Computed values

[EAM (force field)] Cu1 Pt1 Ta1 (space group P-6m2, no. 187): lowest q = 0 optical phonon frequency ν_opt (minus sign if imaginary) = -40.80 cm⁻¹
[PBEsol] Ta2 Ti1 W5 (space group I4/mmm, no. 139) (remark: without LO-TO splitting): highest phonon wavenumber at q = 0 (without LO–TO splitting) = 289 cm⁻¹
[PBEsol+D3] cubic perovskite rubidium magnesium trichloride, (110) plane strained biaxially by +1%: cell volume per atom = 24.6 Å³/atom; vs experiment: unstrained RbMgCl3 (P63/mmc): volume = 25.54 Å³/atom (diffraction)
[PBEsol] magnesium metaborate (MgB₂O₄) (space group C2/c, no. 15): lowest q = 0 optical phonon frequency ν_opt (minus sign if imaginary) = 222.1 cm⁻¹
[HSE06] W2Ni (space group Cmmm), on the lattice of W2Mo: lowest q = 0 optical phonon frequency ν_opt (minus sign if imaginary) = -77.71 cm⁻¹
[r²SCAN+D3(BJ)-ATM] Cd2SiTe4 (space group I-42m): lowest q = 0 optical phonon frequency ν_opt (minus sign if imaginary) = 43.66 cm⁻¹, average electronic part of the relative permittivity = 7.433, n_avg (long-wavelength limit, mean over directions) = 2.726, optical anisotropy Δn (ne − no) = -0.006
[r2SCAN] Ra1 Se3 Sr2 (space group P-3m1, no. 164): heat of formation = -2.31 eV atom⁻¹
[HSE06+D3(BJ)] NbTaS3Te (space group P3m1) (remark: without LO-TO splitting): highest phonon wavenumber at q = 0 (without LO–TO splitting) = 405 cm⁻¹
[r2SCAN] Ba2 Pd1 Rh1 (space group R3m, no. 160), +2.25% strain applied along the [1-100] axis (remark: without LO-TO splitting): highest phonon wavenumber at q = 0 (without LO–TO splitting) = 204 cm⁻¹
[r2SCAN] Hf1 Pt6 Sr3 Ti2 (space group Cmmm, no. 65): calculated density = 11.63 g/cm3, average nearest-neighbor distance = 2.830 Å, cell parameter a = 4.673 Å, b-axis length = 14.02 Å, c lattice constant = 7.447 Å, mean Hf–neighbor distance (8 nearest neighbors) = 2.765 Å
[SevenNet-0+D3(BJ) (machine-learned potential)] elpasolite caesium silver bismuth chloride: lowest q = 0 optical phonon frequency ν_opt (minus sign if imaginary) = -25.79 cm⁻¹
[DD-PBE0+SOC] tin dibromide (SnBr₂) (space group C2/m, no. 12), -0.75% strain applied along the [100] axis: calculated energy band gap = 2.62 eV; vs experiment: unstrained SnBr2 (Pnma): band gap = 3.4 eV